{"formula": "C₅TaZr₄", "sg": "I4/m", "xc": "PET-OMAD-S (machine-learned potential)", "stiffness matrix element C44 [GPa]": 122.2, "ν_VRH": 0.225, "isotropic aggregate V_P [km s⁻¹]": 7.303, "speed of sound (shear waves, polycrystal) [km s⁻¹]": 4.350, "Debye temperature (elastic) [K]": 621.4}
{"formula": "Ba₂O₆PbTa", "sg": "P4/mmm", "xc": "optB86b-vdW", "near-Fermi-level density of states (DOS, window half-width ≈ 0.2 eV) [states/eV per atom]": 0.079}
{"formula": "C₉H₈BrNO₂", "sg": "P-1", "case": "at 2 GPa", "xc": "r2SCAN+D4", "volume [Å³/atom]": 9, "experimental value": "C9H8BrNO2 (P-1) at ambient pressure: volume = 11.08 Å³/atom (296 K, diffraction)"}
{"formula": "CSi₆Sn₃", "sg": "Imm2", "xc": "r2SCAN+D3(BJ)", "remark": "doubtful: the k-mesh, or the interpolation on it, may be too coarse", "near-Fermi-level density of states (DOS, window half-width ≈ 0.2 eV) [states/eV per atom]": 0.121}
{"formula": "ordered BaZnGe₀.₅Sn₀.₅", "sg": "P-6m2", "xc": "r2SCAN meta-GGA", "ΔH_f [eV per atom]": -0.6}
{"formula": "AgAl₅PtRh", "sg": "P3m1", "xc": "SCAN", "near-Fermi-level density of states (DOS, window half-width ≈ 0.2 eV) [states/eV per atom]": 0.195}
{"formula": "FeNi₁₄Pt", "sg": "Amm2", "xc": "EAM (force field)", "remark": "without LO-TO splitting", "highest optical phonon frequency at Γ [1/cm]": 312}
{"formula": "antimony trisulfide (Sb₂S₃)", "case": "2D slab", "xc": "DFT-LDA", "CBM depth below vacuum [eV]": 4.4}